DFT results

ZrTiSnSe6 in P3m1 by LDA (VWN) -> density of states within about 0.2 eV of the Fermi energy 0.144 states/eV per atom
Hf3Nb3Au2 in R32 by WC -> cell volume per atom 18.6 Å^3/atom
WCuPtNi in I-4m2 by GGA-PBEsol -> density of states within about 0.2 eV of the Fermi energy 0.782 states/eV per atom, Fermi-surface average of vF 2.741 10⁵ m/s, VRH shear modulus G 74.89 GPa, E_Hill 205.6 GPa, elastic tensor component C11 311.0 GPa, elastic tensor component C12 249.5 GPa
KCl in P6_3/mmc by LDA -> frequency of the lowest Γ-point optical mode (negative values denote imaginary frequencies) 59.85 1/cm
MgGa2PbN4 in Pmm2 by PET-MAD-S 1.6 (machine-learned potential) -> cell volume per atom 13.3 Å^3/atom
2H-WS2, biaxial ε∥ = +2%, (0001) plane by r2SCAN+D3(BJ) -> strain along the (0001) plane normal -0.707 %
BaPdPt2O6 in Cmmm, at the lattice parameters of SrPdPt2O6 by GAM -> density of states within about 0.2 eV of the Fermi energy 0.291 states/eV per atom
K2NaLiTe2 in P-4m2 by GGA-PBEsol -> static dielectric constant ε0 9.2
Cs2GeF2Cl4 in I4/mmm by r2SCAN+D3(BJ)-ATM -> relative permittivity εr (electronic contribution, averaged over directions) 2.446, mean long-wavelength refractive index 1.564, birefringence n∥ − n⊥ relative to the optic axis -0.058
PbRu2O6 in P-31m, at the lattice parameters of PbMn2O6 by SevenNet-l3i5 (machine-learned potential) -> frequency of the lowest Γ-point optical mode (negative values denote imaginary frequencies) -66.68 1/cm
KBrI2 in P63/mmc by evGW@r2SCAN -> calculated Eg (direct) 4.704 eV
K2TaNbO6 in R3m by DD-r2SCANH -> calculated band gap 3.82 eV [lab value: KTa0.5Nb0.5O3 (alloy): band gap = 3.6 eV]
hexagonal Mg3BN3, biaxial ε∥ = -0.75%, (0001) plane by rVV10 -> frequency of the lowest Γ-point optical mode (negative values denote imaginary frequencies) 52.28 1/cm
CsCuC2 in P4/mmm by RPA@r2SCAN -> formation energy from the elements 0.18 eV per atom
YScSe2 in P4/mmm by PET-OMat-S (machine-learned potential) -> VRH shear modulus G 22.56 GPa, E_Hill 61.45 GPa, elastic tensor component C11 107.7 GPa, elastic tensor component C12 91.95 GPa, elastic tensor component C13 23.39 GPa, elastic tensor component C33 175.6 GPa
Sn2GeSi in Fmm2 by PET-MAD-S 1.6 (machine-learned potential) (remark: without LO-TO splitting) -> highest Γ-point phonon frequency 352 1/cm
InAlSb2 in R3m, -0.8% uniaxial deformation along [11-20] by PET-OMAD-S (machine-learned potential) (remark: without LO-TO splitting) -> highest Γ-point phonon frequency 312 1/cm
VCuGa2 in P4/mmm by HSE06 (remark: without LO-TO splitting) -> highest Γ-point phonon frequency 283 1/cm
La3RuZn2 in P4/mmm, biaxial ε∥ = -2.4%, (001) plane by HISS -> cell volume per atom 25.1 Å^3/atom
In2Al2N3As in Pm, -3% biaxial strain in the (001) plane by GGA-PBEsol (remark: without LO-TO splitting) -> highest Γ-point phonon frequency 676 1/cm
chalcopyrite ZnSnAs2, biaxial ε∥ = +1%, (001) plane by evGW@r2SCAN -> calculated Eg (direct) 0.551 eV [lab value: unstrained ZnSnAs2 (I-42d): band gap = 0.59 eV (single crystal)]
Rb4Li2BiSb in Amm2, -1.5% uniaxial strain along [001] by PET-OMat-S (machine-learned potential) -> total energy per atom referenced to zero strain 0.366 meV per atom, uniaxial stress σ (positive in tension) -0.181 GPa
Ni3In2Bi in P6/mmm by HSE06 (remark: without LO-TO splitting) -> highest Γ-point phonon frequency 230 1/cm
SrSn2Br5Cl in Cm by r²SCAN (remark: doubtful) -> mh* (harmonic average over directions) 1.793 m0